[r²SCAN] AlPS2Se2 (P222, no. 16), germanium substitutional on phosphorus (next to 4 Se), 1 in 4: calculated largest gap near E_F = 1.916 eV, calculated electronic gap between occupied and empty levels = 0.000 eV
[HSE] GaAl4PAs4 (Cm, no. 8), tellurium substitutional on arsenic (site 4 of 4), 1 in 16: calculated largest gap near E_F = 1.936 eV, calculated electronic gap between occupied and empty levels = 0.000 eV
[LDA] wolframite-type scandium tantalate, zinc substitutional on scandium, 1 in 4: calculated largest gap near E_F = 3.857 eV, calculated electronic gap between occupied and empty levels = 0.000 eV
[GW (G₀W₀@PBE)] Mg3Sn2ZnO6 (Pm, no. 6), neutral oxygen monovacancy (next to 1 Mg and 3 Sn), 24-atom cell: calculated largest gap near E_F = 1.013 eV, calculated electronic gap between occupied and empty levels = 1.013 eV
[HSE06+D3(BJ)] NaAgCl6 (P-1, no. 2), sulfur substitutional on chlorine (3-fold site), 1 in 24 (remark: doubtful: the result may have an error that comes from the set-up or the analysis): calculated largest gap near E_F = 1.687 eV
[TASK] MgCd3Se2Te2 (Amm2, no. 38), chlorine substitutional on selenium, 1 in 8: calculated largest gap near E_F = 2.100 eV, calculated electronic gap between occupied and empty levels = 0.000 eV
[HSE] LaScTl2Se4 (P2/m): calculated largest gap near E_F = 1.472 eV, calculated electronic gap between occupied and empty levels = 1.472 eV
[HSEsol] ScTl2BiSe4 (P2/m, no. 10), neutral bismuth antisite on the thallium site (site 1 of 2), 32-atom cell (remark: doubtful): calculated largest gap near E_F = 0.276 eV
[optB88-vdW] Sn2Ge3SiN8 (Imm2, no. 44): calculated largest gap near E_F = 0.937 eV, calculated electronic gap between occupied and empty levels = 0.937 eV
[HSE] PdPt3S4 (P42/m), Bi substituting for S, 1 in 16: calculated largest gap near E_F = 0.643 eV, calculated electronic gap between occupied and empty levels = 0.000 eV
[HSE] Cd8SSeTe6 (R3m, no. 160), neutral tellurium monovacancy (site 3 of 6), 48-atom cell: calculated largest gap near E_F = 1.155 eV, calculated electronic gap between occupied and empty levels = 1.155 eV
[HSE] HfGeO4 (I41/a), As substituting for Ge, 12.5% As: calculated largest gap near E_F = 3.026 eV, calculated electronic gap between occupied and empty levels = 1.240 eV, total spin magnetic moment of the cell = 1 μ_B, highest spin magnetic moment among all atomic sites = 0.187 μ_B
[r2SCAN+D3(BJ)] CdHg3ZnS5 (Cm, no. 8), gallium substitutional on mercury (site 3 of 3), 1 in 9: calculated largest gap near E_F = 0.234 eV, calculated electronic gap between occupied and empty levels = 0.000 eV
[TM] pyrite-type tin dioxide: calculated largest gap near E_F = 1.174 eV, calculated electronic gap between occupied and empty levels = 1.174 eV [experiment: SnO2 (phase not stated): band gap 3.5 eV (approximate value, undoped n-type)]
[HSE] alpha-PbO2-type germania (Pbcn, no. 60), phosphorus substitutional on oxygen, 1 in 16: calculated largest gap near E_F = 1.685 eV, calculated electronic gap between occupied and empty levels = 0.000 eV [experiment: undoped GeO2 (rutile, P42/mnm): band gap 4.68 eV (10 K, optical absorption)]
[HSE] In8As7Sb (I-42m), Zn substituting for In (next to 3 As and 1 Sb), 1 in 16: calculated largest gap near E_F = 0.302 eV, calculated electronic gap between occupied and empty levels = 0.000 eV